compound, space group, case, method, remark, result, experimental value
tetragonal Co2Pt3, #139, "(1 1 0) surface plane, d_slab = 7.6 Å", HSE12s, -, net spin moment 1.2 Bohr magnetons per atom, -
trigonal HfTiN, #156, "(11-20) surface plane, d_slab = 15.5 Å", PET-OMat-S (machine-learned potential), -, surface energy γ 2.1 J/m2, -
tetragonal Ti8MnCu3, #123, "Pt_Cu (site 1 of 2), on 1 of 12 sublattice sites", DFT (PBEsol), -, substitution energy E_sub -1.7 eV, -
trigonal lanthanum(III) fluoride, -, -, PBEsol+D3(BJ), -, theoretical widest gap in the density of states around E_F 6.278 eV; theoretical energy separation between the highest filled and lowest empty states 6.278 eV, band gap = 11.2 eV (at an unstated temperature)
D0c Pt3Al, -, "Pd_Al, on 1 of 8 sublattice sites", HSE12s, -, electronic density of states near the Fermi level (within about 0.4 eV) 0.584 states/eV per atom, -
tetragonal BeGeSb2, #122, "(1 1 0) surface plane, d_slab = 10.3 Å", r2SCAN+D3(BJ), -, ionization potential (IP) 4.8 eV, -
Ba2Pt3Ga, Pmm2, "neutral Ba interstitial, 24-atom cell", r2SCAN+SOC, -, electronic density of states near the Fermi level (within about 0.4 eV) 0.445 states/eV per atom, -
hexagonal TiCu2, #191, "Nb_Ti, on 1 of 9 sublattice sites", DFT (r2SCAN), -, electronic density of states near the Fermi level (within about 0.4 eV) 0.605 states/eV per atom, -
tetragonal Ti5Fe4Ga, #123, -, WC, -, electronic density of states near the Fermi level (within about 0.4 eV) 0.702 states/eV per atom, -
fergusonite YNbO4, -, "Mn substituting for Y, 1 in 4", hybrid DFT (HSE06), -, theoretical widest gap in the density of states around E_F 2.845 eV; theoretical energy separation between the highest filled and lowest empty states 2.845 eV; total spin moment per cell 4 Bohr magnetons; largest atomic spin magnetic moment 3.762 Bohr magnetons, "undoped YNbO4 (monoclinic fergusonite, C2/c): band gap = 4.55 eV (powder, UV-vis diffuse reflectance)"
TaMo3S7Te, P3m1, "Sb substituting for S (site 1 of 7), 1 in 28", optB88-vdW, -, electronic density of states near the Fermi level (within about 0.4 eV) 0.203 states/eV per atom, -
Pd2Au5Zn, Pbam, "neutral Zn vacancy, 32-atom cell, from the pure elements", hybrid DFT (HSE06), doubtful: it includes the strain energy of another functional's geometry, energy of formation 2.0 eV, -
CsTlO2, R-3m, "(11-20) surface, 5.3 Å film", DFT (r2SCAN), -, surface energy γ 0.3 J/m2, -
cubic SrPbAl2O6, #225, -, MACE-MPA-0 (machine-learned potential), -, "Voigt–Reuss–Hill shear modulus 67.22 GPa; E_Hill 171.8 GPa; highest Gamma-point phonon wavenumber of the calculated cell 669.0 cm⁻¹; ν (Hill average) 0.278; longitudinal sound velocity v_l (polycrystalline) 5.768 km/s; speed of sound (shear waves, polycrystal) 3.200 km/s", -
tetragonal RhIn4, #123, "(0 0 1) surface plane, d_slab = 17.9 Å", WC, doubtful: it includes the strain energy of another functional's geometry, surface energy γ 0.6 J/m2, -
monoclinic CoPd2Ni5, #12, -, hybrid DFT (HSE06), -, largest atomic spin magnetic moment 2.093 Bohr magnetons, -